HSE06 hybrid DFT run on alpha-GeSe finished: calculated minimum direct band gap = 1.36 eV; vs experiment: smallest direct gap = 1.21 eV (orthorhombic layered, 300 K, photoreflectance)
HSE06 hybrid DFT run on Ca5La6PdGa18O6S36 (No. 1) finished: calculated band gap including spin-orbit coupling = 2.29 eV, theoretical density = 3.81 g cm⁻³, decomposition energy ΔE_d (compound minus competing phases) = 22 meV/atom
r2SCAN meta-GGA run on Zr15Ni16Sn14Sb2 (Cm) finished: shear modulus G = 66 GPa, tensile modulus = 168 GPa
HSE06 hybrid DFT run on ordered Hf0.5Zr0.5O2 (No. 88) finished: calculated minimum direct band gap = 6.03 eV
HSE06 hybrid DFT run on Ba3ScHfZrO8F (No. 74) finished: calculated band gap = 5.07 eV
r2SCAN+rVV10 run on Ba8Sb2Te2S3 (No. 12) finished: enthalpy of formation = -1.81 eV/atom
r2SCAN, harmonic run on PdIn14Ge6S28 (No. 2) finished: min. optical phonon freq. at Γ (DFT-r2SCAN, neg. if imag.) = -51 1/cm, highest Γ-point phonon frequency without LO-TO splitting (r2SCAN) = 334 1/cm, r2SCAN frequency of the softest cell-doubling mode (imaginary shown as negative) = -51 1/cm, most negative vibrational frequency with the r2SCAN meta-GGA (0 if all frequencies are real) = -51 1/cm, maximum phonon frequency (r2SCAN) = 336 1/cm
NEVPT2 run on Ba2Sc2O5 (No. 46) finished: E(⁴T_2) of Cr³⁺ = 1.72 eV, ⁴A2→⁴T1(F) transition energy of Cr³⁺ = 2.73 eV
r2SCAN+rVV10 run on TaPt2S4 (001) (No. 12) finished: WF = 4.74 eV
HSE06 hybrid DFT run on AgZnSiO2(BO3) (No. 170) finished: calculated band gap = 3.53 eV
r2SCAN meta-GGA run on Ca12Be17O29 (No. 216) finished: theoretical density = 2.68 g cm⁻³, decomposition energy ΔE_d (compound minus competing phases) = 18 meV/atom, atomization energy per atom = 6.01 eV/atom
HSE06 hybrid DFT run on 4H-GaN (P63mc) finished: calculated minimum direct band gap = 3.10 eV, calculated band gap including spin-orbit coupling = 3.09 eV; vs experiment: GaN (wurtzite, P63mc): band gap = 3.42 eV, band gap = 3.4 eV (optical)
r2SCAN meta-GGA run on Ti2Co2Au2Al (No. 139) finished: enthalpy of formation = -0.41 eV/atom
r2SCAN meta-GGA run on Sn9Sb6OSe2 (No. 8) finished: theoretical density = 6.25 g cm⁻³, decomposition energy ΔE_d (compound minus competing phases) = 113 meV/atom, atomization energy per atom = 3.07 eV/atom, DOS at the Fermi level = 0.10 per eV per atom
a learned potential, on slabs that it relaxed and DFT didn't run on Cu4Be3Sn (No. 129) finished: area-weighted surface energy of the Wulff shape (MLIP-relaxed slabs, no DFT relaxation) = 1.14 J/m², relative area of the predominant {hkl} family on the equilibrium crystal shape (ECS), from MLIP-optimized slabs without DFT reoptimization = 49 %, Wulff shape flatness (MLIP-relaxed slabs, no DFT relaxation) = 2.15, elongation of the equilibrium crystal shape from slabs relaxed with a machine-learned potential rather than DFT = 1, sphericity of the equilibrium crystal shape from slabs relaxed with a machine-learning potential rather than DFT = 0.83
r2SCAN meta-GGA run on tetragonal BaWO4 (114) finished: surface energy σ = 0.55 J/m²
r2SCAN meta-GGA run on hexagonal V2N (11-21) finished: surface energy σ = 2.44 J/m²
r2SCAN meta-GGA run on BaPd5 (21-30) (No. 191) finished: surface energy σ = 1.28 J/m²
r2SCAN+rVV10 run on RbCu2I3 (No. 62) finished: V/N = 32.9 Å3/atom
r2SCAN+rVV10 run on Sr2Ca3V3O13 (No. 1) finished: decomposition energy ΔE_d (compound minus competing phases) = 8 meV/atom
r2SCAN+rVV10 run on RhPdAuIn2 (No. 65) finished: decomposition energy ΔE_d (compound minus competing phases) = 59 meV/atom, DOS at the Fermi level = 0.38 per eV per atom
r2SCAN meta-GGA run on Ca3Ni2 (No. 148) finished: net magnetic moment μ = 0.00 μB/atom
r2SCAN meta-GGA run on La3Cu2Sb4 (100) (No. 122) finished: surface energy σ = 0.87 J/m²
r2SCAN meta-GGA run on GdCu8Mg3SbSi4Te3Se12 (Pm) (remark: the magnetic order is undecided) finished: net magnetic moment μ = 0.22 μB/atom